Computed values

compound; space group; system; theory; remark; result; measured
tetragonal In₃Pd₁₂W; No. 123; neutral Pd vacancy defect (site 3 of 5), 32-atom host supercell; r²SCAN; -; "mean outward shift of the defect site's first shell of neighbours -0.018 Å; largest shift of a host atom 0.039 Å"; -
cubic TaO; No. 221; -; SevenNet-l3i5 (machine-learned potential); -; volume 13 Å³/atom; TaO (Fm-3m): volume 10.50 Å³/atom (diffraction)
triclinic SnIn₂Br₂I₂; No. 2; neutral Sn on the In site, 35-atom host supercell; r²SCAN; doubtful; "net spin moment of the cell 0.221 μB; largest spin moment on one atom 0.029 μB"; -
CoO₂; -; substitutional Ni on the Co site in a sheet, 1 of 12 replaced; PBEsol; -; substitution energy 0.6 eV; -
monoclinic HfSSe; No. 11; -; r2SCAN+D3(BJ); -; "onset of strong absorption (10 per μm) 2.004 eV; reflectance at 589 nm 38.52 %; refractive index at 589 nm 4.125; extinction coefficient at 589 nm 0.758; refractive index at 193 nm 2.387; extinction coefficient at 193 nm 1.821"; -
tetragonal AuVTi₂; No. 131; substitutional Mn on the Ti site, 1 of 16 replaced; PET-OMat-S (machine-learned potential); -; substitution energy 0.4 eV; -
Cd4AlZn7S12; P3m1; far pair; r²SCAN; doubtful: the reference from which the result counts may be unsound; interaction energy of the pair (negative for attraction) -0.075 eV; -
rhombohedral Rh₈La₃Sr; No. 160; -; r2SCAN+SOC; -; density of states within about 0.4 eV of the Fermi level 0.761 states/eV per atom; -